compound	symmetry	system	functional	remark	result	experiment
Hf$_4$CdGaN$_2$ (hafnium cadmium gallium nitride)	P$\bar{6}$m2	-	PET-OMat-S (machine-learned potential)	without LO-TO splitting	top optical phonon 530 cm⁻¹	-
intermetallic GaAlBi$_2$	Fdd2	-	r2SCAN meta-GGA	-	calculated band gap 0.0 eV	-
SnGe$_2$SeTe$_2$	P$\bar{3}$m1	-	PET-MAD-S 1.6 (machine-learned potential)	-	energy of formation -0.1 eV per atom	-
LuVO$_3$ (lutetium vanadium oxide)	Pnma	at 5 GPa	r2SCAN meta-GGA	-	lattice constant a 5.613 Å; lattice constant b 7.418 Å; lattice constant c 5.143 Å; density 8.496 g/cm³; mean distance to the nearest neighbour 2.009 Å; shortest distance from Lu to its first shell of neighbours 2.167 Å	LuVO3 (Pnma): a = 5.561 Å (quoted experimental value, on the paper's own axes)
ThOI$_2$	R3m	-	rev-vdW-DF2	-	volume 29 Å³ per atom	-
C$_7$H$_8$N$_4$S	P2$_1$	-3% biaxial strain in the (001) plane, other dimensions held	rVV10	-	calculated smallest direct gap 2.503 eV	-
YSc3O6	R-3	-	DFT (PBEsol)	-	onset of strong absorption (10 per μm) 4.444 eV; reflectance at 589 nm 14.23 %; refractive index at 589 nm 2.212; extinction coefficient at 589 nm 0.000; refractive index at 193 nm 2.282	-
intermetallic MnFe$_2$Ni	P4/mmm	-	MACE-MPA-0 (machine-learned potential)	-	shear modulus (Hill average) 92.03 GPa; Young's modulus (Hill average) 229.9 GPa; elastic constant C11 322.2 GPa; elastic constant C12 52.38 GPa; elastic constant C13 102.8 GPa; elastic constant C33 221.6 GPa	-
HfSi$_5$N$_8$	I$\bar{4}$	-	B3PW91	-	calculated band gap 5.1 eV	-
Ga$_5$NP$_2$As$_2$	R3m	-	PET-OMAD-S (machine-learned potential)	without LO-TO splitting	top optical phonon 572 cm⁻¹	-
La2Ni3Pd4	Fmmm	-	MACE-MPA-0 (machine-learned potential)	-	lowest optical phonon at the zone centre (negative if imaginary) 38.49 cm⁻¹	-
intermetallic WRhCoCu	F$\bar{4}$3m	-	DFT (PBEsol)	-	lowest optical phonon at the zone centre (negative if imaginary) 154.5 cm⁻¹	-